{"compound": "rhombohedral K2Mn2(SeO3)3", "space_group": "R3m", "method": "r2SCAN+U", "maximum local magnetic moment [μ_B]": 4.21, "J_s [T]": 0.00, "min(E_non-FM) − E_FM [meV per magnetic atom]": -11}
{"compound": "orthorhombic LaMnSi2", "space_group": "Cmcm", "method": "DFT (PBEsol)", "remark": "the magnetic order is undecided", "maximum local magnetic moment [μ_B]": 1.76, "J_s [T]": 0.30, "magnitude of the spin polarization at the Fermi level [%]": 15, "min(E_non-FM) − E_FM [meV per magnetic atom]": 2, "experimental value": "ordered moment = 2.07 μB (for Mn, give or take 0.19, at 2 K, by neutron diffraction, on a powder), saturation moment per atom = 0.45 μB (powder, 4.2 K, magnetisation extrapolated to infinite field)"}
{"compound": "NaMnSnO4", "space_group": "Pnma", "method": "r2SCAN+U+rVV10", "maximum local magnetic moment [μ_B]": 3.36, "J_s [T]": 0.00, "min(E_non-FM) − E_FM [meV per magnetic atom]": -35}
{"compound": "orthorhombic platinum manganese", "space_group": "Imma", "method": "DFT (r2SCAN)", "maximum local magnetic moment [μ_B]": 4.03, "J_s [T]": 0.00, "magnitude of the spin polarization at the Fermi level [%]": 0.0, "min(E_non-FM) − E_FM [meV per magnetic atom]": -195, "experimental value": "MnPt (ordered): ordered moment = 4.3 μB (for Mn, neutron diffraction)"}
{"compound": "hexagonal Zr2Nb2Fe3", "space_group": "P6/mmm", "method": "DFT (r2SCAN)", "maximum local magnetic moment [μ_B]": 2.43, "J_s [T]": 0.52, "magnitude of the spin polarization at the Fermi level [%]": 11, "min(E_non-FM) − E_FM [meV per magnetic atom]": 8}
{"compound": "tetragonal La5As2Te", "space_group": "I4/mcm", "method": "DFT (PBE)", "maximum local magnetic moment [μ_B]": 0.06, "J_s [T]": 0.04, "magnitude of the spin polarization at the Fermi level [%]": 12}
{"compound": "orthorhombic CrCoB2", "space_group": "Pnma", "method": "DFT (PBE)", "maximum local magnetic moment [μ_B]": 1.21, "J_s [T]": 0.00, "magnitude of the spin polarization at the Fermi level [%]": 0.0, "min(E_non-FM) − E_FM [meV per magnetic atom]": -35}
{"compound": "monoclinic Y2Mn3O6", "space_group": "C2/m", "method": "r2SCAN+U", "remark": "the magnetic order is undecided", "maximum local magnetic moment [μ_B]": 4.16, "J_s [T]": 0.00, "min(E_non-FM) − E_FM [meV per magnetic atom]": -35}
{"compound": "Mn2CoNiGe2", "space_group": "Pmc21", "method": "DFT (r2SCAN)", "maximum local magnetic moment [μ_B]": 3.77, "J_s [T]": 1.24, "magnitude of the spin polarization at the Fermi level [%]": 5, "min(E_non-FM) − E_FM [meV per magnetic atom]": 24}
{"compound": "tetragonal MnCo3N", "space_group": "P4/mmm", "method": "DFT (r2SCAN)", "maximum local magnetic moment [μ_B]": 3.00, "J_s [T]": 1.84, "magnitude of the spin polarization at the Fermi level [%]": 63, "min(E_non-FM) − E_FM [meV per magnetic atom]": 105}
{"compound": "orthorhombic Cr2Pt5Al", "space_group": "Cmmm", "method": "DFT (PBE)", "maximum local magnetic moment [μ_B]": 3.04, "J_s [T]": 0.69, "magnitude of the spin polarization at the Fermi level [%]": 87, "min(E_non-FM) − E_FM [meV per magnetic atom]": 52}
{"compound": "orthorhombic Mn2GeN3", "space_group": "Cmc2_1", "method": "DFT (r2SCAN)", "maximum local magnetic moment [μ_B]": 3.47, "J_s [T]": 0.00, "magnitude of the spin polarization at the Fermi level [%]": 0.0, "min(E_non-FM) − E_FM [meV per magnetic atom]": -173.8}
{"compound": "Ba2FeO3", "space_group": "P1", "method": "r2SCAN+U", "maximum local magnetic moment [μ_B]": 3.68, "J_s [T]": 0.21, "min(E_non-FM) − E_FM [meV per magnetic atom]": -22}
{"compound": "orthorhombic TlBa2MnO5", "space_group": "Ima2", "method": "r2SCAN+U", "maximum local magnetic moment [μ_B]": 3.29, "J_s [T]": 0.00, "min(E_non-FM) − E_FM [meV per magnetic atom]": -40.2}
{"compound": "tetragonal RbCoO2", "space_group": "P4_12_12", "method": "r2SCAN+U", "maximum local magnetic moment [μ_B]": 2.69, "J_s [T]": 0.00, "min(E_non-FM) − E_FM [meV per magnetic atom]": -252}
{"compound": "monoclinic MnTi2Br8", "space_group": "C2/m", "method": "r2SCAN+U+rVV10", "maximum local magnetic moment [μ_B]": 4.53, "J_s [T]": 0.00, "min(E_non-FM) − E_FM [meV per magnetic atom]": -1}
{"compound": "monoclinic Rb4RaPu3O12", "space_group": "Cm", "method": "r2SCAN+rVV10", "maximum local magnetic moment [μ_B]": 1.87, "J_s [T]": 0.00, "min(E_non-FM) − E_FM [meV per magnetic atom]": -7}
{"compound": "trigonal manganese antimonate", "space_group": "P-31m", "method": "r2SCAN+rVV10", "maximum local magnetic moment [μ_B]": 4.30, "J_s [T]": 0.00, "min(E_non-FM) − E_FM [meV per magnetic atom]": -6, "experimental value": "saturation moment per atom = 0.5444 μB (powder, in a saturating field, 2.4 K, pulsed-field magnetisation up to 25 T); MnSb2O6 (P321): ordered moment = 4.12 μB (for Mn, 6 K, neutron powder diffraction)"}
{"compound": "tetragonal potassium tetrafluoronickelate(II)", "space_group": "I4/mmm", "method": "DFT (PBE)", "maximum local magnetic moment [μ_B]": 1.58, "J_s [T]": 0.00, "min(E_non-FM) − E_FM [meV per magnetic atom]": -130, "experimental value": "ordered moment = 2 μB (K2NiF4 type, for Ni)"}
{"compound": "ScTiO3", "space_group": "R-3", "method": "DFT (r2SCAN)", "remark": "the magnetic order is undecided", "maximum local magnetic moment [μ_B]": 0.61, "J_s [T]": 0.21, "min(E_non-FM) − E_FM [meV per magnetic atom]": 1}
{"compound": "rhombohedral Ni2InSbO6", "space_group": "R3", "method": "r2SCAN+U", "maximum local magnetic moment [μ_B]": 1.69, "J_s [T]": 0.00, "min(E_non-FM) − E_FM [meV per magnetic atom]": -21, "experimental value": "ordered moment = 1.89 μB (trigonal corundum-related Ni3TeO6 type, for Ni, 1.7 K, neutron powder diffraction)"}
{"compound": "tetragonal Mn(BF4)F", "space_group": "I-4", "method": "r2SCAN+U", "maximum local magnetic moment [μ_B]": 4.14, "J_s [T]": 0.00, "min(E_non-FM) − E_FM [meV per magnetic atom]": -9.7}
{"compound": "rhombohedral MnRhH3", "space_group": "R-3c", "method": "DFT (r2SCAN)", "maximum local magnetic moment [μ_B]": 3.78, "J_s [T]": 0.00, "magnitude of the spin polarization at the Fermi level [%]": 0.0, "min(E_non-FM) − E_FM [meV per magnetic atom]": -77}
{"compound": "orthorhombic GdFe4Ni2Ga6", "space_group": "Immm", "method": "DFT (r2SCAN)", "maximum local magnetic moment [μ_B]": 7.08, "J_s [T]": 0.00, "magnitude of the spin polarization at the Fermi level [%]": 0.0, "min(E_non-FM) − E_FM [meV per magnetic atom]": -11}